Crystal; Symmetry; Case; lab value; Theory; Remark; Result
fcc Ni; -; -; Debye temperature = 477 K (compiled low-temperature limit); RPBE; -; Debye temperature from elastic constants 478.4 K
corundum-type V2O3; R-3c, no. 167; AFM, alternating (10-10) planes; V2O3 (R-3c): volume = 9.86 Å³/atom (diffraction); DFT (PBE); -; mean atomic volume 9.9 A^3/atom
MoP; P-6m2, no. 187; uniaxial strain ε = -2.4% along [0001]; -; DFT (PBEsol); -; "density of states N(E) averaged over approximately E_F ± 0.2 eV 0.406 states/eV per atom; average band velocity magnitude at E_F 6.080 10⁵ m/s; E_strain 11.02 meV atom⁻¹; uniaxial stress σ (positive in tension) -10.26 GPa"
A15 V3Ge; -; -; -; rev-vdW-DF2; -; density of states N(E) averaged over approximately E_F ± 0.2 eV 1.489 states/eV per atom
YSc4GaN6; Cm; +1% biaxial strain in the (100) plane; -; r2SCAN meta-GGA; -; "distance from nitrogen to the furthest atom in its first coordination sphere 2.615 angstrom; ε_⊥ (normal to the (100) plane) -0.429 %"
HfSn3O8; P2; -; -; r2SCAN meta-GGA; doubtful: it includes the strain energy of another functional's geometry; formation energy -2.41 eV/atom
GeSe2; -; sheet, on the lattice of GeS2; -; HSE06 hybrid DFT; -; theoretical minimum direct band gap 1.820 eV
CoAg2; P-3m1, no. 164; -; -; SevenNet-0 (machine-learned potential); not the ground state; formation energy 0.32 eV/atom
Fe2CoNi; Pmm2; +1.2% shear strain between [001] and [010]; -; DFT (PBEsol); -; "density of states N(E) averaged over approximately E_F ± 0.4 eV 1.132 states/eV per atom; near-E_F spin polarization -23.00 %; highest spin moment of any atom 2.464 μ_B; E_strain 0.155 meV atom⁻¹; τ 0.384 GPa"
Ba2BiTaO6; P4/mmm, no. 123; -; -; r2SCAN meta-GGA; doubtful: it includes the strain energy of another functional's geometry; formation energy -2.62 eV/atom
Pt4GePb; P-6m2; -; -; r2SCAN meta-GGA; -; "theoretical density 17.34 g cm⁻³; nearest-neighbor distance averaged over all atoms 2.668 angstrom; lattice constant a 4.543 angstrom; unit cell dimension c 5.682 angstrom; ⟨d_NN⟩ (Pb site, 3-fold coordination) 2.623 angstrom"
Ba2ZrTiO6; Fm-3m; +1% uniaxial strain along [001]; -; rigid-ion Morse (force field); -; "E_strain 0.758 meV atom⁻¹; uniaxial stress σ (positive in tension) 1.743 GPa"
rock-salt HfN; Fm-3m, no. 225; -; -; DFT-LDA; -; density of states N(E) averaged over approximately E_F ± 0.2 eV 0.285 states/eV per atom
Cr2Br5; C2/c, no. 15; -; -; MACE-MPA-0 (machine-learned potential); -; formation energy -0.75 eV/atom
SrBi2Ta2O9; I4/mmm, no. 139; pressure: 6 GPa; SrBi2Ta2O9 (Cmc21) at ambient pressure: band gap = 3.94 eV (photoconductivity); r2SCAN meta-GGA; -; theoretical energy band gap 2.68 eV
rock-salt SiC; Fm-3m, no. 225; -; SiC (R3m): volume = 10.33 Å³/atom (diffraction); DFT (PBE); -; mean atomic volume 8.3 A^3/atom
YLuAl2O6; R3, no. 146; -; -; HSE06@PBE; -; theoretical energy band gap 7.08 eV
Sr2AlVO6; P4/mmm, no. 123; -; -; DFT (PBEsol); -; formation energy -2.93 eV/atom
FeOF; P42/m, no. 84; -; -; PBE+U; -; net spin moment 0.00 μB per atom
L21 FeCo2In; -; ε = +2% along [111], all other strain components zero; -; DFT (PBEsol); -; "average band velocity magnitude at E_F 5.394 10⁵ m/s; highest spin moment of any atom 2.808 μ_B; E_strain 4.471 meV atom⁻¹; uniaxial stress σ (positive in tension) 5.570 GPa"
2H-SnS2; P-3m1; -; electronic permittivity = 5.7 (along c, infrared reflectivity); PBE+D3(BJ); -; "lowest zone-center optical phonon frequency (negative if imaginary) 200.0 cm-1; orientationally averaged electronic relative permittivity ε_r,∞ 8.066"
NbAlC2; P4/mmm, no. 123; -; -; DFT (PBEsol); -; "density of states N(E) averaged over approximately E_F ± 0.2 eV 0.237 states/eV per atom; average band velocity magnitude at E_F 4.827 10⁵ m/s; VRH shear modulus G 159.5 GPa; Young's modulus (Voigt–Reuss–Hill average) 397.0 GPa; elastic constant C11 496.4 GPa; elastic constant C12 172.5 GPa"
Sn3Si3C4Ge2; P3m1, no. 156; -; -; r2SCAN+rVV10; -; density of states N(E) averaged over approximately E_F ± 0.4 eV 0.134 states/eV per atom
ScInN2; R-3m, no. 166; (0001) biaxial strain, ε = +1%; -; DFT (PBEsol); -; mean atomic volume 12.1 A^3/atom